First-principles data

- rhombohedral sodium hexafluoroscandate (Na3ScF6) (space group R3, #146): r²SCAN ΔHf -3.52 eV per atom
- monoclinic ZrTeSe (space group P21/m, #11): optB86b-vdW computed VBM–CBM gap 0.00 eV
- tetragonal Ba5B2O2N4 (space group I4/mmm, #139): r²SCAN ΔHf -1.52 eV per atom
- Ga-doped Si with a doping level of 10^20.12 cm⁻³ and a growth temperature of 1200 °C: our DFT code (r2SCAN) log10 hole carrier concentration (cm-3) 20.12, base-10 logarithm of the compensating charge per cubic centimeter 13.26, solute supersaturation Δμ -0.218 eV
- Rh3Ni on Ru(0001) at 230 °C and −1.7% strain: VASP (RPBE) d-band center -1.86 eV, lowest energy of exchange with the subsurface layer 0.28 eV, E_ads,CO -1.47 eV, C–O stretching mode of atop-bound CO 2033 cm-1
- orthorhombic W4TcP5 (space group Amm2, #38): GGA-PBEsol ΔHf -0.51 eV per atom
- CsCl-type lanthanum monosulfide: r²SCAN cell volume per atom 23.1 A^3/atom [measured: LaS (Fm-3m): volume 24.24 Å³/atom (diffraction)]
- Pt5SbP (space group P4/mmm): r²SCAN magnetization M 0.00 Bohr magnetons per atom
- tetragonal SrPt2Sb2(100) slab (space group P4/nmm, #129): r²SCAN work function 3.98 eV
- Li6CaB8O16 (space group P2): DD-r2SCANH computed VBM–CBM gap 11.26 eV
- monoclinic RaPtP (space group P21/c, #14): r²SCAN ΔHf -1.14 eV per atom
- rhombohedral Y2MgTe4 (space group R-3m, #166): r2SCAN+rVV10 ΔHf -1.43 eV per atom